First-principles data

zinc-blende Si$_{0.5}$Ge$_{0.5}$ | LAK | shear modulus (Hill average) 65.44 GPa | Young's modulus (Hill average) 154.7 GPa | energy relative to the R-3m structure 10.59 meV/atom
Ge$_3$Si$_2$Sn (#119) | DFT (LDA) | shear modulus (Hill average) 48.06 GPa | Young's modulus (Hill average) 118.7 GPa | elastic constant C11 146.6 GPa | elastic constant C12 25.90 GPa | elastic constant C13 50.85 GPa | elastic constant C33 122.4 GPa
AlFeLa$_2$O$_6$ (#123) | PET-OMat-S (machine-learned potential) | shear modulus (Hill average) 108.9 GPa | Young's modulus (Hill average) 254.5 GPa | elastic constant C11 254.0 GPa | elastic constant C12 65.31 GPa | elastic constant C13 60.74 GPa | elastic constant C33 270.6 GPa
BFeNi (#46) | PET-OMat-S (machine-learned potential) | shear modulus (Hill average) 95.06 GPa | Young's modulus (Hill average) 251.8 GPa | Poisson's ratio (Hill average) 0.325 | longitudinal speed of sound in a polycrystal 6.858 km/s | transverse speed of sound in a polycrystal 3.495 km/s | elastic Debye temperature 562.3 K
hexagonal diamond silicon | EDIP (force field) | shear modulus (Hill average) 64.44 GPa | Young's modulus (Hill average) 159.3 GPa | energy relative to the diamond structure 0.000 meV/atom | Poisson's ratio (Hill average) 0.236 | Vickers hardness (empirical estimate) 9.730 GPa | longitudinal speed of sound in a polycrystal 8.946 km/s [measured: Si (Fd-3m): shear modulus 66.7 GPa (298 K, Voigt-Reuss-Hill average), Young's modulus 179 GPa, Poisson's ratio 0.23 (substrate, approximate), longitudinal speed of sound 9.1 km/s; Si (diamond, Fd-3m): Knoop hardness 1150 kgf/mm² (300 K)]
AlInN$_5$Sc$_3$ (#160) | MACE-MPA-0 (machine-learned potential) | shear modulus (Hill average) 118.9 GPa | Young's modulus (Hill average) 297.7 GPa | elastic constant C11 391.7 GPa | elastic constant C12 139.3 GPa | elastic constant C13 91.68 GPa | elastic constant C33 377.5 GPa
WVSi4 (Cmmm) | PET-OMAD-S (machine-learned potential) | shear modulus (Hill average) 151.9 GPa | Young's modulus (Hill average) 362.2 GPa
ordered InP$_{0.25}$As$_{0.75}$ (#38) | r2SCAN+rVV10 | shear modulus (Hill average) 29.85 GPa | Young's modulus (Hill average) 77.29 GPa | Poisson's ratio (Hill average) 0.295 | Vickers hardness (empirical estimate) 4.507 GPa | longitudinal speed of sound in a polycrystal 4.354 km/s
Mn$_2$OSe (#115) | PET-OMat-S (machine-learned potential) | shear modulus (Hill average) 16.88 GPa | Young's modulus (Hill average) 46.64 GPa
ordered AlAs$_{0.75}$Sb$_{0.25}$ (#25), on the lattice of Ga4As3Sb | PET-OMat-S (machine-learned potential) | shear modulus (Hill average) 36.46 GPa | Young's modulus (Hill average) 90.82 GPa | Poisson's ratio (Hill average) 0.245 | longitudinal speed of sound in a polycrystal 5.385 km/s | transverse speed of sound in a polycrystal 3.127 km/s | elastic Debye temperature 351.9 K
gadolinium oxide (Gd$_2$O$_3$) (#115) | SevenNet-l3i5 (machine-learned potential) | shear modulus (Hill average) 41.83 GPa | Young's modulus (Hill average) 111.5 GPa | elastic constant C11 187.2 GPa | elastic constant C12 102.0 GPa | elastic constant C13 59.24 GPa | elastic constant C33 186.2 GPa [measured: Gd2O3 (C2/m): shear modulus 58.8 GPa (polycrystal, room-temperature moduli extrapolated linearly to zero porosity), Young's modulus 157 GPa (powder, sonic resonance)]
InGa3B4O12 (R32) | MACE-MPA-0 (machine-learned potential) | shear modulus (Hill average) 71.14 GPa | Young's modulus (Hill average) 187.2 GPa | elastic constant C11 352.0 GPa | elastic constant C12 154.6 GPa | elastic constant C13 83.16 GPa | elastic constant C33 232.5 GPa
magnesium silicon nitride (MgSiN$_2$) (#156), on the lattice of MgGeN2 | DFT (PBEsol) | shear modulus (Hill average) 71.28 GPa | Young's modulus (Hill average) 172.4 GPa | elastic constant C11 208.2 GPa | elastic constant C12 66.46 GPa | elastic constant C13 31.32 GPa [measured: unstrained MgSiN2 (Pna21): shear modulus 113 GPa (powder), Young's modulus 281 GPa (powder)]
Cu$_2$HgSe$_4$Si (#82) | MACE-MPA-0+D3(BJ) (machine-learned potential) | shear modulus (Hill average) 18.32 GPa | Young's modulus (Hill average) 50.24 GPa | elastic constant C11 81.80 GPa | elastic constant C12 56.73 GPa | elastic constant C13 57.75 GPa | elastic constant C33 76.05 GPa
CdCl$_8$Li$_6$ (#225) | MACE-MPA-0 (machine-learned potential) | shear modulus (Hill average) 17.86 GPa | Young's modulus (Hill average) 45.17 GPa | elastic constant C11 49.66 GPa | elastic constant C12 23.07 GPa | elastic constant C44 21.77 GPa | Poisson's ratio (Hill average) 0.264
wurtzite CdS (P63mc) | DFT (PBE) | shear modulus (Hill average) 17.46 GPa | Young's modulus (Hill average) 47.29 GPa | elastic constant C11 79.00 GPa | elastic constant C12 45.26 GPa | elastic constant C13 37.95 GPa [measured: shear modulus 15 GPa (hexagonal, 293 K, polycrystal average from single-crystal data), Young's modulus 42 GPa, C11 86.5 GPa, C12 52.1 GPa (hexagonal (6mm), single crystal), C13 51 GPa]